Simulation summary

When RhNiF8 (space group P-1, no. 2) is calculated with r2SCAN+U, the formation energy is -1.61 eV per atom.
We ran r2SCAN on CuLuS2 (space group P3m1, no. 156) and found that its magnetic moment is 0.00 μB per atom.
When Li2GeO3 (lithium metagermanate) (space group Cmc21, no. 36) is calculated with r2SCAN, the density is 3.53 g/cm³, the energy above competing phases is 5 meV/atom and the cohesive energy is 4.72 eV/atom. Experiment gives Li2GeO3 (Cmc21) a density of 3.53 g/cm³ (orthorhombic).
When MnCoY2O6 (space group P21/c, no. 14) is calculated with PBE, the formation energy is -2.47 eV per atom.
We ran PBE on KNO3 (potassium nitrate) (space group I4cm, no. 108) and found that its formation energy is -0.98 eV per atom. When KNO3 (niter, Pnma) is measured, the formation enthalpy is -117.76 kcal/mol (298 K).
When Os2FeO6 (space group C2, no. 5) is calculated with r2SCAN+U, the volume is 10.4 Å³ per atom.
When Ga3PSe3 (space group C2221, no. 20) is calculated with DD-RSH-CAM with spin-orbit coupling, the computed band gap is 2.28 eV.
We ran r2SCAN+rVV10 on AlCu3S4 (space group Pmn21, no. 31) and found that its formation energy is -0.61 eV per atom.
When La3O6B (space group Amm2, no. 38) is calculated with r2SCAN, the density is 5.46 g/cm³, the energy above competing phases is 72 meV/atom and the cohesive energy is 6.93 eV/atom.
When Y2TlFrTe4 (space group P2/m, no. 10) is calculated with HSE06, the computed least direct gap is 2.04 eV.
When Hf2BiCsO6 (space group Pmc21, no. 26) (compare: mixture) is calculated with RPBE against the same mixture, the energy in RPBE above the mixture of its competing phases is 43 meV per atom.
We ran HSE06 on Pb2Cl3F (space group Cc, no. 9) and found that its computed least direct gap is 4.94 eV and its density is 5.28 g/cm³.
When NaCl-type rubidium iodide is calculated with rev-vdW-DF2, the volume is 49.0 Å³ per atom. Experiment gives RbI (Fm-3m) a volume of 49.47 Å³/atom (diffraction).
We ran r2SCAN+rVV10 on SnBiBr2 (space group P21/m, no. 11) and found that its formation energy is -0.58 eV per atom.
We ran HSE06 on Se (selenium) (space group C2/m, no. 12) and found that its computed band gap is 0.90 eV. In the lab, Se (P3121) shows a band gap of 1.8 eV (298 K).
When BaSbCl (space group Pnma, no. 62) is calculated with HSEsol, the magnetic moment is 0.00 μB per atom.
We ran r2SCAN on VIrO4 (space group Cmcm, no. 63) and found that its magnetic moment is 0.00 μB per atom.
We ran r2SCAN on LiIn2SbTe2 (space group I-4m2) and found that its volume is 33.9 Å³ per atom.
When TaOsSi (space group Pnma) is calculated with PBE, the bulk modulus is 262 GPa.
We ran r2SCAN+U on CoCs3O4 (space group C2/m, no. 12) (remark: the magnetic order is undecided) and found that its magnetic moment is 0.62 μB per atom.
When CrCs2GeCl6 (space group I4/mmm, no. 139) is calculated with r2SCAN+U+rVV10, the density is 3.66 g/cm³ and the energy above competing phases is 69 meV/atom.
We ran r2SCAN on NaAgLuF5 (space group Pmc21) and found that its volume is 12.9 Å³ per atom.
We ran HSE06 on SrCaO4 (space group I41/a, no. 88) and found that its magnetic moment is 0.00 μB per atom.
When NiCsF6 (space group R-3, no. 148) is calculated with r2SCAN+U, the formation energy is -1.77 eV per atom.
We ran HSE06 on Dy4Ba3O9 (space group R32, no. 155) and found that its density is 7.37 g/cm³ and its energy above competing phases is 18 meV/atom.
When Sr2MnO5B (space group Ima2, no. 46) is calculated with r2SCAN+U, the largest atomic moment is 3.30 μB, the magnetisation is 0.00 T and the lead of parallel spins over the best other order is -5 meV per magnetic atom.
We ran PBE on ReVNaO6 (space group F-43m, no. 216) and found that its magnetic moment is 0.00 μB per atom.
We ran r2SCAN+rVV10 on 1T-niobium diselenide (space group P-3m1, no. 164) and found that its volume is 22.0 Å³ per atom. Measurements on NbSe2 (P-6m2) find a volume of 21.56 Å³/atom (diffraction).
We ran r2SCAN on CrKSe2 (space group R-3m, no. 166) and found that its formation energy is -1.13 eV per atom.
When Chevrel Mo6MgS8 is calculated with PBE, the magnetic moment is 0.00 μB per atom.
We ran r2SCAN+rVV10 on NaZnP (space group P4/nmm) and found that its density is 3.60 g/cm³, its energy above competing phases is 13 meV/atom and its cohesive energy is 2.64 eV/atom.
We ran PBE on GaSe (space group Pnnm) and found that its formation energy is -0.51 eV per atom. Experiment gives GaSe (phase not stated) a formation enthalpy of -38.5 kcal/mol (298 K).